Formula, Space group, System, Method, V/N [Å3/atom], measured
orthorhombic Cu₃PbO₂Se₂, "Fmm2, no. 42", -, DFT (PBEsol), 18.6, -
cubic NiV₄InSe₈, "F4̄3m, no. 216", -, DFT (PBEsol), 19.7, -
orthorhombic CuIrMoW, "Pmm2, no. 25", at a pressure of 10 GPa, r2SCAN meta-GGA, 13.9, -
tetragonal ZnHfMg, "P4/nmm, no. 129", -, DFT (PBEsol), 18.8, -
monoclinic CuPt₃Co₃, "Cm, no. 8", -, MACE-MPA-0 (machine-learned potential), 13.4, -
rhombohedral Ga₂ZnCuSc₄, "R3̄m, no. 166", -, DFT (PBEsol), 17.8, -
orthorhombic chlorotrifluoromethane, "Cmc2₁, no. 36", at a pressure of 4.5 GPa, DFT-LDA, 11.6, -
orthorhombic Cd₃BaO₄, "Cmmm, no. 65", -, vdW-DF2, 16.6, -
monoclinic Pt₅Pd, "C2/m, no. 12", -, DFT (PBEsol), 14.9, -
monoclinic C₄H₇I₂NS₂, "Cc, no. 9", at a pressure of 5 GPa, r2SCAN+D3(BJ), 12.0, "C4H7I2NS2 (Cc) at ambient pressure: volume = 15.58 Å³/atom (293 K, diffraction)"
orthorhombic SnBa₃F₂, "Cmcm, no. 63", at a pressure of 1 GPa, DFT (PBEsol), 30.9, -
Hg2Zn3S2Te3, R3m, -, MACE-MPA-0 (machine-learned potential), 28.7, -